Calculated properties

Compound; Space group; System; Theory; Remark; Result; expt.
Ga4Se3Te; No. 156; -; PBE+D3(BJ); -; directional harmonic mean hole mass ⟨1/m_h*⟩⁻¹ 0.150 mₑ; -
GeSi2; No. 8; uniaxially strained by +1.5% along [001]; GFN1-xTB (tight binding); -; calculated bandgap energy 0.2 eV; -
BrC2IY2; -; 2D sheet, -1.5% in-plane uniaxial strain perpendicular to the shortest lattice vector; PBE; -; calculated bandgap energy 0.0 eV; -
GeOScTa; No. 187; -; MACE-MPA-0 (machine-learned potential); -; lowest Γ-point phonon frequency excluding acoustic modes (imaginary reported as negative) 41.67 1/cm; -
Fe-Pt-Pd compound FePtPd6; No. 123; -; SevenNet-l3i5 (machine-learned potential); -; "VRH shear modulus G 57.12 GPa; polycrystalline Young's modulus (Hill) 151.0 GPa; C11 186.6 GPa; C12 130.1 GPa; C13 116.4 GPa; C33 173.2 GPa"; -
thulium chromium tin germanide Tm2Cr3SnGe4; No. 15; -; PBE; -; formation energy -0.2 eV per atom; -
hafnium germanide Hf3Ge2; No. 127; uniaxially strained by +3.6% along [110]; r2SCAN; -; average lateral strain -0.987 %; -
hafnium zirconium titanium oxide Hf2ZrTiO8; No. 8; (010) in-plane biaxial strain of -3%; r2SCAN; -; calculated bandgap energy 3.4 eV; -
wurtzite GaSb; No. 186; -; PBEsol; doubtful; "VRH shear modulus G 29.03 GPa; polycrystalline Young's modulus (Hill) 72.76 GPa; C11 93.39 GPa; C12 35.10 GPa; C13 19.59 GPa; C33 107.2 GPa"; "GaSb (F-43m): Young's modulus 85 GPa (polycrystal, 298 K); GaSb (zincblende, F-43m): shear modulus 35.4 GPa (isotropic polycrystal average)"
hafnium zirconium niobium silicide HfZrNb2Si4; No. 25; -; PBE; -; electronic density of states near the Fermi level (within about 0.2 eV) 0.439 states/eV per atom; -
Ge4Si3Sn; No. 215; (001) in-plane biaxial strain of +2%; GFN1-xTB (tight binding); without LO-TO splitting; highest optical phonon frequency at Γ 322 1/cm; -
C2SbTa; No. 160; -; r2SCAN+rVV10; without LO-TO splitting; highest optical phonon frequency at Γ 739 1/cm; -
Ti7V; P-6m2; -1% biaxial strain in the (0001) plane; PBEsol; -; "electronic density of states near the Fermi level (within about 0.2 eV) 1.333 states/eV per atom; strain energy 2.540 meV/atom; average in-plane stress (σ_xx + σ_yy)/2 (tensile > 0) -1.855 GPa"; -
magnesium telluride MgTe; No. 186; +3% [11-20] uniaxial strain, lateral dimensions fixed; PBEsol; -; "average distance from each atom to its closest neighbor 2.811 Å; shortest Mg nearest-neighbour distance 2.810 Å; maximum first-shell Mg–neighbour separation r_max 2.826 Å"; -
AlBMo MAB phase; -; 15 GPa; r2SCAN; -; "lattice parameter a 3.143 Å; unit cell dimension b 13.67 Å; lattice parameter c 3.045 Å; crystallographic density D_x 6.789 g cm⁻³; average distance from each atom to its closest neighbor 2.124 Å; shortest Al nearest-neighbour distance 2.263 Å"; "AlBMo (Cmcm): a = 3.212, b = 13.985, c = 3.102 Å (diffraction, on the paper's own axes); AlBMo (Cmcm) at ambient pressure: density 6.373 g/cm³"
tantalum niobium oxide TaNbO4; No. 65; -; PBEsol; -; cell volume per atom 12 Å³ per atom; -
one-dimensional long-period superstructure PdCu3; P4/mmm; at 3 GPa; PET-OMat-S (machine-learned potential); -; cell volume per atom 13 Å³ per atom; PdCu3 (P4mm) at ambient pressure: volume 12.61 Å³/atom (diffraction)
MgZn2O3; Cm; +1.5% biaxial strain in the (001) plane, other dimensions held; LDA; -; calculated minimum direct band gap 1.509 eV; MgZn2O3 (alloy, P63mc): band gap 3.99 eV (film, optical transmission)
Cd8S7Se; No. 156; -; LDA; -; cell volume per atom 24 Å³ per atom; -
Sr-Ga-Sn compound SrGa2Sn; No. 123; 0.5 GPa; r2SCAN; -; "lattice parameter a 4.637 Å; lattice parameter c 4.515 Å; crystallographic density D_x 5.914 g cm⁻³; average distance from each atom to its closest neighbor 3.236 Å; average distance from the Ga site to its 12 nearest neighbors 3.250 Å"; -
thallium bromide TlBr; -; 2D sheet, +3.2% in-plane biaxial strain; LDA; -; lowest Γ-point phonon frequency excluding acoustic modes (imaginary reported as negative) 22.35 1/cm; -
Mg2Co3O5; Imm2; -; r2SCAN; -; maximum spin magnetic moment on a single atom 2.727 Bohr magnetons; -
magnesium zinc titanium oxide MgZnTi2O6; No. 8; -; MACE-MPA-0 (machine-learned potential); -; "VRH shear modulus G 48.67 GPa; polycrystalline Young's modulus (Hill) 126.8 GPa; Hill-averaged Poisson ratio 0.302; polycrystalline longitudinal sound velocity 6.647 km/s; polycrystalline shear wave velocity 3.537 km/s; Debye temperature from elastic constants 513.8 K"; -
PdNi2; Immm; -; PBEsol; -; lowest Γ-point phonon frequency excluding acoustic modes (imaginary reported as negative) 156.4 1/cm; -